Task: estimate the PBEsol result for LiCuPt2 (space group Fm-3m).
Answer: single-crystal elastic constant C44 103.6 GPa, free-carrier plasma energy averaged over all directions 5.937 eV, ρ_0λ averaged over transport directions 7.965 10⁻¹⁶ Ω m² and Poisson's ratio (Hill) 0.386

Q: What does HLE16 give for Hf2SrCa2O7 (space group I4/mmm)?
A: The harmonic average of the effective mass of holes over crystal directions is 1.797 mₑ.

Q: What does PBEsol give for ZrCd (space group P4/nmm)?
A: The density of states within about 0.2 eV of the Fermi energy is 0.704 states/eV per atom, the average v_F is 4.153 10⁵ m/s, the free-carrier plasma energy averaged over all directions is 4.762 eV, the bare in-plane plasma frequency ω_p,ab is 4.922 eV, the unscreened plasma frequency along c is 4.424 eV and the ρ_0λ averaged over transport directions is 12.42 10⁻¹⁶ Ω m².

Task: estimate the PBEsol result for Ga3Au2Ca (space group P6/mmm).
Answer: bulk elastic modulus 83 GPa

Task: estimate the DD-RSH-CAM result for ZrIn2Br6 (space group P-3m1).
Answer: theoretical energy gap 3.5 eV

Q: What does r²SCAN give for Ba2ScO3 (space group Immm) (+0.75% uniaxial strain along [001]) (remark: without LO-TO splitting)?
A: The top zone-centre optical mode is 448 1/cm.

Task: estimate the r²SCAN result for Al4P3Sb (space group Amm2) (remark: without LO-TO splitting).
Answer: top zone-centre optical mode 433 1/cm

Q: What does PBEsol give for ZnInGaSe4 (space group I-4) (remark: doubtful)?
A: The static relative permittivity is 12.

Q: What does PBEsol give for PdSi2 (space group Fm-3m)?
A: The lowest Γ-point phonon frequency excluding acoustic modes (imaginary reported as negative) is 249.2 1/cm.

Task: estimate the PBEsol result for Sc2SbAsO6 (space group R3m) (biaxially strained by +0.8% in the (10-10) plane).
Answer: V/N 15 Å^3/atom

Task: estimate the PET-OMAD-S (machine-learned potential) result for Ga3WHf2 (space group R-3m).
Answer: G_Hill 80.70 GPa, VRH Young's modulus 204.2 GPa, single-crystal elastic constant C11 234.3 GPa, single-crystal elastic constant C12 96.71 GPa, single-crystal elastic constant C13 94.53 GPa and single-crystal elastic constant C33 264.2 GPa

Task: estimate the LDA result for HfScMg (space group P3m1).
Answer: density of states within about 0.2 eV of the Fermi energy 1.035 states/eV per atom and average v_F 1.897 10⁵ m/s

Q: What does PET-OMat-S (machine-learned potential) give for ZnNi2Si2 (space group I4/mmm)?
A: The lowest Γ-point phonon frequency excluding acoustic modes (imaginary reported as negative) is -38.94 1/cm.

Q: What does optB88-vdW give for InCaGeH (space group P3m1)?
A: The theoretical energy gap is 0.5 eV.

Task: estimate the PBEsol result for BiZrSc (space group P4/nmm).
Answer: lowest Γ-point phonon frequency excluding acoustic modes (imaginary reported as negative) 63.64 1/cm

Task: estimate the r²SCAN result for Ga3InPSb3 (space group P3m1) (-3% uniaxial deformation along [1-100]).
Answer: length of lattice vector a 4.198 Å, c 14.25 Å, crystallographic density D_x 5.389 g/cm³, mean nearest-neighbor separation 2.575 Å, shortest Sb–neighbor distance in the first coordination shell 2.605 Å and maximum first-shell Sb–neighbour separation r_max 2.738 Å

Q: What does r²SCAN give for ZnMoNbTi (space group P4mm)?
A: The lowest Γ-point phonon frequency excluding acoustic modes (imaginary reported as negative) is 136.3 1/cm.

Q: What does PBEsol give for SnLaRbBr6 (space group P312)?
A: The G_Hill is 3.20 GPa, the VRH Young's modulus is 8.65 GPa, the single-crystal elastic constant C11 is 21.07 GPa, the single-crystal elastic constant C12 is 14.67 GPa, the single-crystal elastic constant C13 is 7.06 GPa and the single-crystal elastic constant C33 is 7.46 GPa.

Q: What does PBEsol give for Zr2HfN (space group Immm)?
A: The E_f is -1.0 eV per atom.

Q: What does PBEsol give for ScYCSe (space group P-6m2) (remark: doubtful)?
A: The phonon-limited basal-plane resistivity at 300 K is 78.17 μΩ·cm, the ρ_ph(300 K) along c is 179.6 μΩ·cm, the EPC constant λ is 0.197 and the 300 K electron mean free path is 9.879 nm.

Experimentally, MgTe (P63mc) has a volume of 33.00 Å³/atom (diffraction).
Q: What does MACE-MPA-0 (machine-learned potential) give for B3 magnesium telluride?
A: The V/N is 34 Å^3/atom.

Q: What does r2SCAN+SOC give for PbMgCd2Zn2Se6 (space group Cm)?
A: The harmonic average of the effective mass of holes over crystal directions is 1.548 mₑ.

Task: estimate the PBEsol0 result for Ga2BaS2Se2 (space group Cccm) (lattice parameters set to BaAl2S2Se2 values).
Answer: theoretical minimum vertical band gap 3.987 eV

Q: What does HSE06+D3(BJ) give for zirconium disulfide (space group R-3m) (biaxially strained by -1.5% in the (0001) plane)?
A: The theoretical minimum vertical band gap is 2.529 eV.

Q: What does HSE06 give for CrNb5 (space group Cmmm) (-3.6% equibiaxial strain in (010), other strain components zero)?
A: The density of states within about 0.2 eV of the Fermi energy is 0.900 states/eV per atom, the energy relative to the unstrained structure is 56.18 meV per atom and the average in-plane stress (σ_xx + σ_yy)/2 (tensile > 0) is -15.84 GPa.

Q: What does HSEsol give for Al4CuNi5 (space group P4/mmm)?
A: The theoretical energy gap is 0.0 eV.

Task: estimate the HSE06 result for CaAg2SeTe (space group P3m1).
Answer: theoretical energy gap 1.2 eV

Task: estimate the HSE12s result for GaAg2Y3 (space group P4/mmm).
Answer: bulk elastic modulus 66 GPa

Q: What does HSE06 give for AuSrO2 (space group C2/m)?
A: The theoretical energy gap is 3.0 eV.

Experiment gives NiSn (P63/mmc) a volume of 18.18 Å³/atom (diffraction).
Q: What does LDA give for NiSn (space group P63/mmc)?
A: The V/N is 16 Å^3/atom.

Task: estimate the PBEsol result for RuCoAl (space group Cmcm) (+0.8% biaxial strain in the (001) plane).
Answer: magnetic moment per atom 0.6 μB per atom

Task: estimate the PBEsol result for Sr2CuInO3S (space group P4/nmm).
Answer: E_f -1.9 eV per atom